In the lab, SrIBr (Pnma) at ambient pressure shows an optical gap of 5.7 eV (78 K). When SrIBr (No. 129) (at 0.5 GPa) is calculated with HSE06+D3(BJ), the calculated band gap is 4.10 eV.
When HfCo2PdSi4 (Pm) (-1.5% biaxial strain in the (010) plane) is calculated with SevenNet-0 (machine-learned potential), the volume is 13.8 Å³ per atom.
When NaCl-type ScBi is calculated with MACE-MPA-0 (machine-learned potential), the volume is 27.3 Å³ per atom.
We ran DFT (PBE) on In4SiGe3O14 (R-3m) (-3% uniaxial strain along [1-100]) (remark: doubtful) and found that its hole mass (harmonic mean over directions) is 2.471 m_e.
As measured, SnTe (Fm-3m) has a bulk modulus of 45.7 GPa (cubic, single crystal, 80 K, from single-crystal elastic constants). We ran PET-OMAD-S (machine-learned potential) on rock-salt SnTe and found that its bulk modulus is 44 GPa.
We ran r2SCAN meta-GGA on WMo3N4 (No. 156) (+1.6% biaxial strain in the (0001) plane) and found that its density of states within about 0.4 eV of the Fermi level is 0.366 states/eV per atom.
When L12 YAl3 is calculated with LDA (VWN) (remark: doubtful), the mean Fermi velocity is 8.061 10⁵ m/s.
We ran r2SCAN meta-GGA on Hf5CuSn3 (No. 193) (+2% biaxial strain in the (0001) plane, other dimensions held) and found that its density of states within about 0.4 eV of the Fermi level is 0.697 states/eV per atom, its energy relative to the unstrained cell is 15.62 meV/atom and its mean in-plane stress, positive in tension is 5.777 GPa.